DFT results

Calculations on cubic Li1 Zn1 (#221) with LAK yield an atomic volume of 14.6 A^3/atom. Experimentally, Li1 Zn1 (Fd-3m) has a volume of 15.14 Å³/atom (diffraction).
Calculations on orthorhombic MgSiN2 (+0.8% biaxial strain in the (001) plane) with DFT (PBE) yield a directional harmonic mean hole mass ⟨1/m_h*⟩⁻¹ of 1.422 mₑ, a strain-induced change in total energy of 1.625 meV/atom and an average of the two in-plane principal stresses (tension taken as positive) of 3.050 GPa.
With DFT (PBEsol), we obtain for trigonal Al3 Ni1 Pt1 (#156) (at 8 GPa) an atomic volume of 14.1 A^3/atom.
With DFT (PBE), we obtain for LuFe2O4 (C2/m) (+1% biaxial strain in the (001) plane) an atomic volume of 12.3 A^3/atom. When unstrained LuFe2O4 (R-3m) is measured, the volume is 12.34 Å³/atom (diffraction).